- hexagonal InTe in P6$_{3}$/mmc, constrained to the InSe lattice: DFT (LDA) (remark: without LO-TO splitting) highest-frequency Γ mode without LO–TO splitting 247 cm^-1
- hexagonal Hf$_{5}$Li in P$\bar{6}$2m: SevenNet-0 (machine-learned potential) (remark: without LO-TO splitting) highest-frequency Γ mode without LO–TO splitting 312 cm^-1
- monoclinic CaSeS in Cc: DFT (LDA) (remark: without LO-TO splitting) highest-frequency Γ mode without LO–TO splitting 322 cm^-1
- L12 AuPd$_{3}$, ε$_{biax}$ = -2% in the (110) plane: DFT (r2SCAN) (remark: without LO-TO splitting) highest-frequency Γ mode without LO–TO splitting 211 cm^-1
- CdZnSeTe in P3m1: DFT (r2SCAN) (remark: without LO-TO splitting) highest-frequency Γ mode without LO–TO splitting 183 cm^-1
- trigonal Al₄TeSeS₂ in P3m1, +0.5% (0001) biaxial strain: PBE+D3(BJ) (remark: without LO-TO splitting) highest-frequency Γ mode without LO–TO splitting 465 cm^-1
- cubic AlPtNb$_{6}$ in Pm$\bar{3}$: PET-OMat-S (machine-learned potential) (remark: without LO-TO splitting) highest-frequency Γ mode without LO–TO splitting 281 cm^-1
- rhombohedral NbTaLi$_{2}$O$_{6}$ in R$\bar{3}$: SevenNet-l3i5 (machine-learned potential) (remark: without LO-TO splitting) highest-frequency Γ mode without LO–TO splitting 863 cm^-1
- alpha-Sn in Fd$\bar{3}$m, ε$_{biax}$ = +0.75% in the (001) plane: PET-OMat-S (machine-learned potential) (remark: without LO-TO splitting) highest-frequency Γ mode without LO–TO splitting 176 cm^-1; vs measured: Sn (alpha-Sn, diamond structure, Fd-3m): highest zone-centre phonon = 197 cm⁻¹ (film, Raman spectroscopy)
- trigonal Pb$_{3}$Se$_{2}$Te in P$\bar{3}$m1, under biaxial strain of +1.5% in the (0001) plane, other dimensions fixed: GFN1-xTB (tight binding) (remark: without LO-TO splitting) highest-frequency Γ mode without LO–TO splitting 181 cm^-1
- wurtzite AlP: WC (remark: without LO-TO splitting) highest-frequency Γ mode without LO–TO splitting 439 cm^-1
- cubic MoHgCsS$_{4}$ in F$\bar{4}$3m: PET-OMat-S (machine-learned potential) (remark: without LO-TO splitting) highest-frequency Γ mode without LO–TO splitting 442 cm^-1
- monoclinic Zn$_{4}$SSe$_{2}$Te in Pm: PET-OMat-S+D3(BJ) (machine-learned potential) (remark: without LO-TO splitting) highest-frequency Γ mode without LO–TO splitting 301 cm^-1
- cubic perovskite TaKO$_{3}$, ε$_{biax}$ = -3% in the (001) plane: DFT (r2SCAN) (remark: without LO-TO splitting) highest-frequency Γ mode without LO–TO splitting 650 cm^-1; vs measured: unstrained TaKO3 (Pm-3m): highest zone-centre phonon = 543 cm⁻¹ (powder, 300 K, infrared reflectivity)
- cubic TaMg$_{7}$ in Fm$\bar{3}$m: MACE-MPA-0 (machine-learned potential) (remark: without LO-TO splitting) highest-frequency Γ mode without LO–TO splitting 256 cm^-1
- hcp Co in P63/mmc: PET-OMat-S (machine-learned potential) (remark: without LO-TO splitting) highest-frequency Γ mode without LO–TO splitting 264 cm^-1